DFT results

| formula | symmetry | case | method | remark | result | observed |
|---|---|---|---|---|---|---|
| ZnGePAs | R3m | (0001) biaxial strain, ε = +1% | DFT-PBE | - | (0001) out-of-plane strain -0.519 % | - |
| RbSb2 | C2/m | - | DFT (LDA) | - | formation energy -0.3 eV/atom | - |
| zinc-blende AlP | F-43m | -1.6% biaxial strain in the (001) plane | PBEsol+D3(BJ) | - | mh* (harmonic average over directions) 0.361 mₑ; strain energy per atom 4.245 meV atom⁻¹; ⟨σ∥⟩ (tension positive) -2.123 GPa | - |
| RuCuGa | I4mm | - | PET-OMAD-S (machine-learned potential) | - | second-order elastic constant C44 84.71 GPa; Poisson's ratio (Hill) 0.383 | - |
| B2NAs | R3m | using the B2NP cell parameters | SCAN | - | DOS within ~0.2 eV of EF 0.053 states/eV per atom | - |
| BaNi2Sn2 | P2_1/m | - | DFT-PBE | - | computed Eg sampled on the k-grid (possibly larger than the full-zone gap, set to 0 when less than 0.1 eV) 0.00 eV | - |
| MgNb2O6 | P-42_1m | - | MACE-MPA-0 (machine-learned potential) | - | ΔE vs. P42/mnm order -1.479 meV atom⁻¹ | - |
| Mg6S5Se | P3m1 | (10-10) biaxial strain, ε∥ = +2%, ε⊥ = 0 | DFT-PBEsol | - | electron effective mass 0.24 mₑ | - |
| GaAs | - | (110) biaxial strain, ε = +1.5% | r2SCAN+D3(BJ) | without LO-TO splitting | highest optical phonon frequency at Γ 271 cm⁻¹ | unstrained GaAs (F-43m): highest zone-centre phonon 267.5 cm⁻¹ (zone-centre TO phonon) |
| Nb2Cr2CN | P4mm | [100] axis strained uniaxially by -1.5% | PET-OMAD-S (machine-learned potential) | - | volume 11 A^3/atom | - |
| MoReSSe3 | P3m1 | - | DFT-PBE | - | DOS within ~0.2 eV of EF 0.568 states/eV per atom; spin polarization P close to the Fermi level 6.94 %; max. atomic spin moment ms 0.163 μ_B | - |
| WMo3S5Se3 | Cm | (100) biaxial strain, ε∥ = +1.5%, ε⊥ = 0 | GFN1-xTB (tight binding) | doubtful: it relaxed to a cell whose proportions differ from the given one's by over 8% | computed minimum direct band gap 1.272 eV | - |
| Ru3Sb4 | C2/m | +0.75% uniaxial strain along [010] | DFT-PBEsol | - | volume 20 A^3/atom | - |
| Mg4SSeTe2 | P-42m | - | DFT-PBEsol | - | formation energy -1.0 eV/atom | - |
| cubic Mg2Ge | - | at p = 1 GPa | PET-MAD-S 1.6 (machine-learned potential) | - | volume 21 A^3/atom | - |
| SiO2 | I4/mmm | +1.5% biaxial strain in the (001) plane | HSE06@PBE | - | computed minimum direct band gap 7.101 eV | unstrained SiO2 (P42/mnm): optical gap 8.75 eV (single crystal, 290 K, optical absorption threshold) |
| GaAl6P7 | R3m | +3% uniaxial strain along [1-100], other dimensions held | MACE-MPA-0+D3(BJ) (machine-learned potential) | - | strain energy per atom 9.340 meV atom⁻¹; applied uniaxial stress (σ > 0 for tension) 4.878 GPa | - |
| SiGe | Pm | [001] axis strained uniaxially by -1% | DFT-PBEsol | - | computed VBM–CBM gap 0.2 eV | Si0.5Ge0.5 (alloy, amorphous): optical gap 1.43 eV (film, hydrogenated a-Si,Ge:H, about 50 at.% Ge, magnetron sputtered, Tauc plot) |
| In3AlAs4 | R3m | -1.6% biaxial strain in the (0001) plane | PBE+D3(BJ) | - | strain energy per atom 5.277 meV atom⁻¹; ⟨σ∥⟩ (tension positive) -1.996 GPa | - |
| CdZn2Te3 | Cm | 39% unlike-species pairs, Cm ordering | DFT-PBE | - | volumetric mass density 5.466 g/cm3; mean NN distance 2.707 Å; a 16.54 Å; b-axis lattice constant 4.462 Å; length of lattice vector c 10.71 Å; β (conventional cell) 105.7 ° | - |
| tetragonal Nb5Ge3 | - | - | DFT-PBE | - | volume 17 A^3/atom | - |
| PdCuCoSn | P3m1 | - | vdW-DF-C09 | - | average vF 1.575 10⁵ m/s | - |
| Fe5Ni3 | Cmmm | - | DFT-PBEsol | - | DOS within ~0.2 eV of EF 0.796 states/eV per atom; spin polarization P close to the Fermi level -55.74 %; max. atomic spin moment ms 2.700 μ_B | - |
| Cd3HgZn2Te6 | Cm | - | PET-OMAD-S (machine-learned potential) | - | lowest q = 0 optical phonon frequency ν_opt (minus sign if imaginary) 21.13 cm⁻¹ | - |
| CaMgAsCl | Pmm2 | - | MS2 | - | computed VBM–CBM gap 0.2 eV | - |
| PbCdI4 | P3m1 | - | PBE+D3(BJ) | - | second-order elastic constant C13 8.58 GPa; second-order elastic constant C33 20.64 GPa; second-order elastic constant C44 5.85 GPa; Poisson's ratio (Hill) 0.295 | - |
| SnZn2S3 | P3m1 | - | MACE-MPA-0 (machine-learned potential) | - | lowest q = 0 optical phonon frequency ν_opt (minus sign if imaginary) 22.01 cm⁻¹ | - |
| PtAuSn6Bi2 | C2 | - | DFT-PBE | doubtful: it includes the strain energy of another functional's geometry | formation energy -0.1 eV/atom | - |
| SiP | - | sheet | PBE0@PBE | - | ionisation energy 6.4 eV | - |
| t-HfO2 | - | - | DFT-PBEsol | - | computed minimum direct band gap 4.663 eV | HfO2 (phase not stated): smallest direct gap 5.9 eV |
| FeCo | Imma | - | MACE-MPA-0 (machine-learned potential) | - | volume 12 A^3/atom | FeCo (Pm-3m): volume 11.66 Å³/atom (diffraction) |
| ZrGe3O8 | C222 | - | DFT-PBE | - | mh* (harmonic average over directions) 3.103 mₑ | - |